Within PET-MAD-S 1.6 (machine-learned potential), ScIrSi3 (I4mm) is found to have a formation energy of -0.66 eV per atom.

Within PBE0, hexagonal GaN is found to have a calculated smallest direct gap of 3.935 eV. Experiment gives it a band gap of 3.4 eV (bulk).

delafossite CuGaO2 (+2% biaxial strain parallel to (0001)) was studied in PBEsol (remark: doubtful), where its mean lattice thermal conductivity at 300 K equals 21.75 W/(m K), its lattice thermal conductivity across the c axis at 300 K equals 15.80 W/(m K), its lattice thermal conductivity along the c axis at 300 K equals 33.67 W/(m K) and its mean lattice thermal conductivity at 300 K with a single isotope of each element equals 22.12 W/(m K).

Within PBEsol, stishovite (SiO2) (uniaxial ε_[100] = +2%, ε_⊥ = 0) is found to have an energy relative to the unstrained cell of 3.790 meV/atom and a uniaxial stress, positive in tension of 8.037 GPa.

Hg4TeSe3 (P-43m) was studied in PBEsol, where its shear modulus (Hill average) equals 13.67 GPa, its Young's modulus (Hill average) equals 37.49 GPa, its highest zone-centre vibration of the computed cell equals 162.3 cm⁻¹, its energy of mixing from HgTe and HgSe in the F-43m structure equals 8.004 meV/atom, its Poisson's ratio (Hill average) equals 0.371 and its longitudinal speed of sound in a polycrystal equals 2.894 km/s.

Within PET-OMat-S (machine-learned potential), zinc-blende AlSb is found to have a volume of 30.2 Å³ per atom. As measured, it has a volume of 28.86 Å³/atom (diffraction).

Within PBEsol, RbLuS2 (R-3m) is found to have a lattice constant a of 3.936 Å, a lattice constant c of 22.65 Å, a density of 5.321 g/cm³ and a mean distance to the nearest neighbour of 2.832 Å. Experiment gives it a = 3.973, c = 22.818 Å (diffraction).

Al3P2As (#156) was studied in PET-OMAD-S (machine-learned potential), where its formation energy equals -0.52 eV per atom.

ZnGeN2 (#166) was studied in mBJ, where its calculated smallest direct gap equals 2.412 eV. As measured, ZnGeN2 (Pna21) has a band gap of 3.4 eV (photoluminescence).

CrB-type CaSi (#63) (+0.8% biaxial strain parallel to (001)) was studied in PBEsol (remark: without LO-TO splitting), where its highest zone-center phonon equals 382 cm⁻¹. Measurements on CaSi (Cmcm) find a highest zone-centre phonon of 355.9 cm⁻¹ (film, micro-Raman at room temperature).

Within PBE, LaNi2P2 (#139) is found to have a volume of 15.6 Å³ per atom. In the lab, LaNi2P2 (I4/mmm) shows a volume of 15.47 Å³/atom (diffraction).

TiRuAl2 (#216) was studied in LDA, where its electron effective mass equals 0.41 electron masses.

NbRu3Al2 (#164) was studied in PBEsol, where its elastic constant C33 equals 383.9 GPa, its elastic constant C44 equals 110.5 GPa, its Drude plasma energy (mean over directions) equals 3.720 eV, its Drude plasma energy (in the basal plane) equals 3.840 eV, its Drude plasma energy (along c) equals 3.466 eV and its resistivity times mean free path, ρλ (mean over directions) equals 15.54 10⁻¹⁶ Ω m².

Within PET-OMAD-S (machine-learned potential), TiWTaAl (#216) is found to have a longitudinal speed of sound in a polycrystal of 4.426 km/s, a transverse speed of sound in a polycrystal of 1.929 km/s and an elastic Debye temperature of 257.4 K.

half-Heusler TiCoSb (F-43m) (-1.2% biaxial strain in the (001) plane) was studied in PBEsol, where its long-wavelength refractive index (mean over directions) equals 4.434.

Within PBEsol, Ba (#229) (+2.4% axial strain in the [111] direction) is found to have a density of states within about 0.2 eV of the Fermi level of 1.236 states/eV per atom, a mean Fermi velocity of 3.863 10⁵ m/s, a Drude plasma energy (mean over directions) of 2.940 eV, a Drude plasma energy (in the basal plane) of 2.908 eV, a Drude plasma energy (along c) of 3.004 eV and a resistivity times mean free path, ρλ (mean over directions) of 23.74 10⁻¹⁶ Ω m².

Within SCAN, HfSiC2 (#115) is found to have a formation energy of -0.08 eV per atom.

Within PBEsol on HSE06 bands + SOC, B2NP (#122) is found to have an electron mobility at 300 K (mean over directions) of 721.0 cm²/(V s), an electron mobility at 300 K (in the basal plane) of 1013 cm²/(V s), an electron mobility at 300 K (in the strained plane, on average) of 575.1 cm²/(V s), an electron mobility at 300 K (normal to the strained plane) of 1013 cm²/(V s), a hole mobility at 300 K (in the basal plane) of 108.0 cm²/(V s) and a hole mobility at 300 K (in the strained plane, on average) of 105.6 cm²/(V s).

Within PBE+D2, ScAl2N3 (#156) (+1% axial strain in the [0001] direction) (remark: doubtful) is found to have a hole mass (harmonic mean over directions) of 1.749 m_e.

Within PBEsol, ZrN (#225) (in the unit cell of ZrC) is found to have an electron-phonon coupling constant λ of 0.847 and an electrons' mean free path at 300 K of 4.422 nm. When unstrained ZrN (Fm-3m) is measured, the electron–phonon coupling constant is 0.67.

Within PET-OMAD-S (machine-learned potential), ruarsite (RuAsS) (P21/c) is found to have a volume of 15.9 Å³ per atom.

Within PW91, RuCuNb2 (#123) (remark: without LO-TO splitting) is found to have a highest zone-center phonon of 206 cm⁻¹.

BN (#216) (-3% biaxial strain parallel to (110)) was studied in HSE06@PBE, where its calculated smallest direct gap equals 10.32 eV. When BN (hexagonal (layered), P63/mmc) is measured, the smallest direct gap is 6.42 eV (film, 300 K, photocurrent excitation spectroscopy).

Within PBEsol, Ta2NbCN2 (#187) is found to have a phonon-limited resistivity at 300 K of 19.9 μΩ cm.